Calculated properties

* orthorhombic B2 Fe1 Lu1 [Pnma, #62]: r2SCAN volume 11.1 Å³/atom
* orthorhombic F1 Nb1 O2 [Cmmm, #65]: r2SCAN volume 16.8 Å³/atom
* tetragonal Au1 Be1 Pd1 [P4mm, #99]: r2SCAN volume 13.3 Å³/atom
* rhombohedral Ba2 Hf1 O6 Pb1 [R3̄, #148]: PBEsol volume 14.9 Å³/atom
* monoclinic Bi1 K4 P3 Zn4 [Cm, #8]: r2SCAN+rVV10 volume 26.1 Å³/atom
* orthorhombic Be2 Br6 Zn1 [Pmm2, #25]: r2SCAN+rVV10 volume 25.3 Å³/atom
* orthorhombic Ba1 Cs4 I6 [Immm, #71]: r2SCAN+rVV10 volume 48.1 Å³/atom
* tetragonal Rh1 Zn2 [P4/mmm, #123]: r2SCAN volume 16.4 Å³/atom
* monoclinic Be1 Br5 Li1 Pd1 [Pm, #6]: r2SCAN+rVV10 volume 28.1 Å³/atom
* Ca8As [P-3m1]: r2SCAN volume 42.2 Å³/atom
* orthorhombic Ga5 Zr3 [Cmcm, #63]: r2SCAN volume 17.7 Å³/atom
* monoclinic Cl6 Cs1 Hg2 Sc1 [C2/m, #12]: r2SCAN+rVV10 volume 26.9 Å³/atom
* tetragonal Al2 Cd1 O4 [I4̄, #82]: r2SCAN volume 13.3 Å³/atom
* rhombohedral Lu1 S4 Sb1 Tl2 [R3̄m, #166]: r2SCAN volume 25.6 Å³/atom
* cubic F3 Mg1 Na1 [Pm3̄m, #221]: r2SCAN volume 11.8 Å³/atom [experiment: F3 Mg1 Na1 (Pnma): volume = 11.16 Å³/atom (100 K, diffraction)]
* orthorhombic Bi3 Cl2 K1 O4 [Amm2, #38]: HSE06 volume 19.9 Å³/atom
* tetragonal N1 O1 Pb1 Th2 [I4̄m2, #119]: r2SCAN volume 22.2 Å³/atom
* CsPbF3 [Cm]: PBEsol volume 22.1 Å³/atom [experiment: CsPbF3 (Pm-3m): volume = 22.12 Å³/atom (diffraction)]
* cubic C1 Y2 [Fd3̄m, #227]: r2SCAN+rVV10 volume 22.8 Å³/atom [experiment: C1 Y2 (R-3m): volume = 22.71 Å³/atom (diffraction)]
* rhombohedral C4 Ca3 N4 Ru1 [R3m, #160]: r2SCAN+rVV10 volume 15.8 Å³/atom
* orthorhombic F2 Ge1 [P2₁2₁2₁, #19]: r2SCAN+D4 volume 15.6 Å³/atom [experiment: volume = 16.73 Å³/atom (diffraction)]
* BaAuGaH4 [P63mc]: r2SCAN volume 15.5 Å³/atom
* LuCdInSe3 [Cmcm]: r2SCAN+rVV10 volume 26.6 Å³/atom
* La2CF [Fd-3m]: r2SCAN volume 19.6 Å³/atom